{"formula": "Ga2Al2SiO8", "sg": "C2/m", "xc": "GGA-PBE", "computed smallest direct gap [eV]": 3.204}
{"formula": "ordered In0.5Al0.5N", "sg": "I-42d, no. 122", "xc": "GGA-PBE", "computed smallest direct gap [eV]": 1.295, "experiment": "In0.5Al0.5N (alloy, wurtzite, P63mc): optical gap = 2.56 eV (film, sputtered on sapphire, degenerate n-type 10^20-10^21 cm-3, Burstein-Moss shifted)"}
{"formula": "(110) ordered PbTe0.5S0.5 surface", "sg": "P4/mmm, no. 123", "case": "12.6 Å thin film", "xc": "HSE03", "computed smallest direct gap [eV]": 0.822}
{"formula": "(111) Si surface", "case": "9.5 Å layer with hydrogen surface passivation", "xc": "HSE", "computed smallest direct gap [eV]": 2.543, "experiment": "bulk Si (diamond, Fd-3m): smallest direct gap = 3.4 eV (approximate)"}
{"formula": "HfTiGe2Te8", "sg": "Cm", "case": "sheet, 1 layer", "xc": "rVV10", "computed smallest direct gap [eV]": 0.531}
{"formula": "alpha-PbO2-type GeO2", "sg": "Pbcn", "case": "(001) surface, 7.2 Å film", "xc": "HSE06@PBE", "computed smallest direct gap [eV]": 3.822, "experiment": "bulk GeO2 (rutile, P42/mnm): band gap = 4.68 eV (10 K, optical absorption)"}
{"formula": "(11-20) ordered Ga0.25Al0.75Sb surface", "sg": "R3m, no. 160", "case": "10.9 Å thin film", "xc": "r2SCAN+D3(BJ)", "computed smallest direct gap [eV]": 1.152}
{"formula": "Sn2AsPCl2", "sg": "Pm, no. 6", "case": "nanosheet, layer count 2", "xc": "PBEsol+D3(BJ)", "computed smallest direct gap [eV]": 0.493}